compound & symmetry & case & functional & remark & result & measured \\
\hline
rutile-type zirconia & - & - & PBE & without LO-TO splitting & highest optical phonon frequency at Γ 749 cm-1 & ZrO2 (monoclinic, P21/c): highest zone-centre phonon = 757 cm⁻¹ (highest Raman-active mode, Raman spectroscopy) \\
CaO7Sr2Ti2 & I4mm & - & revPBE & - & average electron effective mass 0.61 mₑ & - \\
Ga3SeTe2 & - & two-dimensional structure & PBE & doubtful & electron affinity (EA) 3.79 eV & - \\
Pt2Mo-type Ni2V & - & uniaxial strain ε = +4.5% along [100] & PBEsol & - & calculated band gap 0.00 eV & - \\
CoCuTi2 & P4/mmm & - & SevenNet-0 (machine-learned potential) & - & ΔEf -0.26 eV atom⁻¹ & - \\
InN4Sc3 & Cmmm & - & PBE & - & calculated band gap 0.78 eV & - \\
NaMnF4 & P21/c & +1% biaxial strain in the (001) plane & PBE & - & unit-cell parameter a 5.880 Å; lattice parameter b 5.048 Å; c 5.862 Å; D_calc 3.104 g cm⁻³; avg. NN distance rNN 1.941 Å; shortest bond length from Mn to its first coordination sphere 1.848 Å & NaMnF4 (P21/c): a = 5.736, b = 4.892, c = 5.748 Å (single crystal, single-crystal X-ray diffraction, on the paper's own axes) \\
Ag2CaHfSn4 & P4/mmm & uniaxial strain ε = -0.5% along [110] & RPBE & - & D(E) averaged from about 0.2 eV below to about 0.2 eV above EF 0.412 states/eV per atom & - \\
Mo3Se8W & P-6m2 & - & GFN1-xTB (tight binding) & - & calculated band gap 0.98 eV & - \\
CN3Ti4 & Pm-3m & uniaxial strain ε = -0.5% along [110] & GFN1-xTB (tight binding) & - & volume 9.4 Å³ per atom & - \\
YGaAl4N6 & Cm & - & PBE & - & shortest bond length from Y to its first coordination sphere 2.140 Å; d_max from Y to its first coordination shell 2.307 Å & - \\
zincblende GeSi & - & - & GW (G₀W₀@LDA) & - & calculated smallest valence-to-conduction band gap at the same k-point 1.866 eV & - \\